Calculated properties

PBE predicts that Y$_{3}$Mg$_{4}$Ga$_{4}$ in Immm has a formation energy of -0.44 eV per atom.
r2SCAN predicts that PdH in Fm$\bar{3}$m has a formation energy of -0.06 eV per atom.
r²SCAN+rVV10 predicts that CaCu$_{2}$P$_{2}$ in I4/mmm has a formation energy of -0.66 eV per atom.
PBE predicts that Tm$_{4}$Ag$_{7}$In$_{5}$ in P$\bar{4}$3m has a formation energy of -0.34 eV per atom.
r2SCAN gives Na4MnPtS4 in Ibam a formation energy of -1.04 eV per atom.
r2SCAN gives Ta$_{3}$MoB$_{4}$ in Pmm2 a formation energy of -0.80 eV per atom.
r2SCAN predicts that U$_{2}$Pt$_{5}$In$_{4}$ in P$\bar{3}$m1 has a formation energy of -0.70 eV per atom.
r2SCAN predicts that monoclinic InGaO$_{3}$ in C2/m has a formation energy of -1.97 eV per atom.
r²SCAN+U predicts that GaCrCl3 in Cc has a formation energy of -1.07 eV per atom.
r2SCAN predicts that K$_{4}$Cd$_{2}$SnAs$_{4}$ in I$\bar{4}$2m has a formation energy of -0.52 eV per atom.
r2SCAN predicts that Pt$_{2}$Al$_{3}$ in P$\bar{3}$m1 (non-spin-polarized) has a formation energy of -1.09 eV per atom. Experimentally, Pt2Al3 (P-3m1) has a formation enthalpy of -475 kJ/mol (quoted from the de Boer and Pretorius compilations).
PBE gives BeB$_{2}$CN$_{4}$ in I$\bar{4}$ a formation energy of -0.72 eV per atom.